Simulation summary

crystal  space group  system  method  remark  result  measured
C10H8Br2Cl2P2Pt  P-1  -  r2SCAN+D3(BJ)  -  density 2.975 g/cm³; mean distance to the nearest neighbour 1.369 Å; lattice constant a 3.970 Å; lattice constant b 8.435 Å; lattice constant c 10.34 Å; mean distance from the P site to its 2 nearest neighbours 1.706 Å  -
SnO  Pmn2_1, #31  -  r2SCAN meta-GGA  -  hole mass (harmonic mean over directions) 0.721 m_e  -
NiCu5  Cmmm, #65  under 2.5 GPa  r2SCAN meta-GGA  -  lattice constant a 3.561 Å; lattice constant b 10.57 Å; lattice constant c 3.528 Å; density 9.410 g/cm³; mean distance to the nearest neighbour 2.486 Å; shortest distance from Ni to its first shell of neighbours 2.484 Å  -
W2Nb  Cmcm  -  DFT (PBEsol)  -  calculated band gap 0.00 eV  -
CdMg2ZnS4  P3m1, #156  P3m1 ordering, 30% unlike pairs  SCAN+rVV10  doubtful: it includes the strain energy of another functional's geometry  energy of formation -1.27 eV/atom  -
BaAgIn6  P4/mmm, #123  -  PET-MAD-S 1.6 (machine-learned potential)  -  volume 27.6 Å³/atom  -
C7H10O5  P21  at 1.5 GPa  rVV10  without LO-TO splitting  top optical phonon 3149 cm-1  -
C26H12S8  P-1, #2  -  r2SCAN+D3(BJ)  doubtful  mean electron mass 3.07 m_e  -
Ga2Al5P4As3  R3m, #160  -  MGGAC  -  mean electron mass 0.35 m_e  -
Zr2Si  I4/mmm, #139  -  DFT (PBEsol)  -  volume 19.0 Å³/atom  Zr2Si (I4/mcm): volume 19.39 Å³/atom (diffraction)
Ti8Fe3Ag  P4/mmm, #123  -  DFT-LDA  -  calculated band gap 0.00 eV  -
Cu2CdSiS4  Pmn21  +1.5% biaxial strain in the (010) plane, other dimensions held  PBEsol0  -  calculated smallest direct gap 2.841 eV  unstrained Cu2CdSiS4 (orthorhombic, Pmn21): band gap 2.45 eV
SiBr4  I-43m, #217  under 0.5 GPa  r2SCAN+D3(BJ)  -  hole mass (harmonic mean over directions) 1.386 m_e  -
Mg3Cu4Sn  I4/mmm  -  HSE06 hybrid DFT  -  lowest optical phonon at the zone centre (negative if imaginary) 66.19 cm⁻¹  -
La2C2P4ClF  Pm, #6  -  N12  -  volume 21.2 Å³/atom  -
WPdNi6  P4/mmm, #123  -  HSE06 hybrid DFT  -  calculated band gap 0.00 eV  -